formula  space group  system  theory  remark  result  experiment
Pt2Pd2Ni2AlGa  Pmmm  1 + 1 superlattice  GGA-PBEsol  -  mean interatomic distance between aluminum and its 12 nearest neighbouring atoms 2.657 Å  -
In1 Mg2 O1 Sr1  P4/mmm  -  AM05  doubtful: it includes the strain energy of another functional's geometry  formation energy per atom -1.04 eV atom⁻¹  -
Ga1 In1 Ta1 Zr1  P4mm  -  GGA-PBEsol  -  cell volume per atom 18.5 Å³ per atom  -
Ir2 Li1 Sn2  Pmmn  -  revTPSS  -  density of states within about 0.4 eV of the Fermi energy 0.405 states/eV per atom  -
As1 P1 Ru3  P-3m1  2 + 2 superlattice  r²SCAN  -  cell volume per atom 14.5 Å³ per atom  -
Al1 K1 Sb1  C2/m  -  HSE  -  mean interatomic distance between aluminum and its 4 nearest neighbouring atoms 2.756 Å  -
ScInTe2  P-6m2  2 + 2 superlattice  r²SCAN  -  calculated density 5.319 g/cm3; average nearest-neighbor distance ⟨dNN⟩ 2.986 Å; a 4.213 Å; lattice parameter c 16.86 Å; mean interatomic distance between scandium and its 6 nearest neighbouring atoms 2.965 Å; mean interatomic distance between indium and its 6 nearest neighbouring atoms 3.525 Å  -
K1 O2 Rb1  Aem2  1 + 1 superlattice  PBE0  -  theoretical electronic band gap 4.65 eV  -
NaLiB2C2  P-3m1  1 + 1 superlattice  SevenNet-l3i5 (machine-learned potential)  -  cell volume per atom 8.7 Å³ per atom  -
Ru1 Te2  Pa-3  -  PET-OMat-S (machine-learned potential)  -  cell volume per atom 22.4 Å³ per atom  volume = 21.75 Å³/atom (diffraction)
S2 Sn1  I-42d  -  PET-OMat-S (machine-learned potential)  -  formation energy per atom -0.33 eV atom⁻¹  S2 Sn1 (P-3m1): formation enthalpy = -0.578 eV/atom (298 K)
TiSnS4  C2/m  -  SCAN+rVV10  -  density of states within about 0.4 eV of the Fermi energy 0.129 states/eV per atom  -
LaNiSnSi  Cmcm  -  revTPSS  -  density of states within about 0.4 eV of the Fermi energy 0.397 states/eV per atom  -
Ag1 Pt2  P-3m1  -  HSE  -  theoretical electronic band gap 0.00 eV  -
Ge2 Lu1 Mn2 Ru2 Sc1 Si2  P2  2 + 2 superlattice  r²SCAN  -  mean interatomic distance between silicon and its 5 nearest neighbouring atoms 2.398 Å; mean interatomic distance between germanium and its 5 nearest neighbouring atoms 2.427 Å  -
Mg1 Se2 Sn1  P4/mmm  1 + 1 superlattice  WC  -  density of states within about 0.4 eV of the Fermi energy 0.106 states/eV per atom  -
MnIr2Co  P4/mmm  -  mBEEF  doubtful: it includes the strain energy of another functional's geometry  formation energy per atom -0.12 eV atom⁻¹  -
Au1 Cu1 Ni6  P2/c  2 + 2 superlattice  r²SCAN  -  density of states within about 0.4 eV of the Fermi energy 1.035 states/eV per atom; spin polarisation of the electronic states near the Fermi level -69.15 %  -
Al1 Au2 Ba1 Ga1  P21/m  2 + 2 superlattice  OFR2  doubtful: differences from other cells or methods may come from unequal k-meshes, smearings or other settings  density of states within about 0.4 eV of the Fermi energy 0.526 states/eV per atom  -
hcp Ta  P63/mmc  -  vdW-DF3-opt1  -  density of states within about 0.4 eV of the Fermi energy 1.291 states/eV per atom  -
Al1 In1 Rh2  Fm-3m  1 + 1 superlattice  HSE  -  theoretical electronic band gap 0.00 eV  -
As2 C1 Cs1 K1  Cm  3 + 3 superlattice  r²SCAN  -  formation energy per atom -0.14 eV atom⁻¹  -
tetragonal BaO2  I4/mmm  -  GGA-PBEsol  doubtful: it relaxed to a cell whose proportions differ from the given one's by over 8%  cell volume per atom 16.3 Å³ per atom  volume = 16.52 Å³/atom (diffraction)
Sr2BiBr  R-3m  -  GGA-PBEsol  -  cell volume per atom 36.3 Å³ per atom  -